DFT results

Compound & Space group & Case & Method & Remark & Result & lab value \\
\hline
Ag2PbBi & P-6m2 & - & r2SCAN & - & enthalpy of formation 0.08 eV atom⁻¹ & - \\
Be2Si3CN4 & C2 & - & HSE06 & - & net magnetization 0.00 μ_B/atom & - \\
Rb5O & P4/mbm & - & optB86b-vdW & - & net magnetization 0.00 μ_B/atom & - \\
BaMg2Bi2 & P-3m1 & wavelength: 980, thickness: 1000, diameter: 20, bias: 1, gap: HSE06, bands: hse06 & AMSET (on HSE06's bands) & - & μn (photodiode) 1125.0 cm² V⁻¹ s⁻¹; μh (photodiode) 159.0 cm² V⁻¹ s⁻¹ & - \\
LiBaIrF6 & F-43m & - & r2SCAN & - & differential Raman cross-section per unit volume of the most intense peak above 50 cm⁻¹ 43.1 10⁻⁹ per cm and steradian; total Raman dS/dΩ (non-LO modes with ω > 50 cm⁻¹) 125.1 10⁻⁹ per cm and steradian; area of the dominant Raman line normalised to that of the whole spectrum 34 %; highest zone-centre vibrational wavenumber excluding the longitudinal-optical (LO) shift 581 cm^-1 & - \\
MgSnTe2 & P4/mmm & - & HSE06 & - & computed band gap Eg 0.00 eV & - \\
Zr2O & I4_1/amd & - & r2SCAN & - & volume 15.9 Å3/atom & - \\
Hf2ONCl2 & R3m & - & r2SCAN & - & width of the transparency window above the lowest plasmon 0.03 eV; hyperbolic window width ΔE 0.46 eV; CIELAB chroma 12; L* colour parameter 40; a* (CIE 1976 L*a*b*) 12; b* -3 & - \\
RbLiHgTe2 & Pnma & (201) surface & r²SCAN+rVV10 & may be polar & surface energy γ 0.36 J m⁻² & - \\
Ca2YTe3 & P4/nmm & - & PBEsol & - & ωln 8.8 meV; London magnetic penetration depth of the defect-free crystal 90 nm; ξ_clean 1540 nm; relative width of the superconducting gap distribution on the Fermi surface 180 %; λ⟨ω²⟩ 52 meV² & - \\
VMoH4 & P4/mmm & - & r2SCAN & - & shear modulus G 86 GPa; elastic modulus (E) 219 GPa & - \\
silicon arsenide & R3m & - & HSE06 & - & computed minimum direct energy gap 2.29 eV; computed band gap with SOC 0.87 eV & SiAs (C2/m): band gap 1.45 eV (powder, diffuse reflectance) \\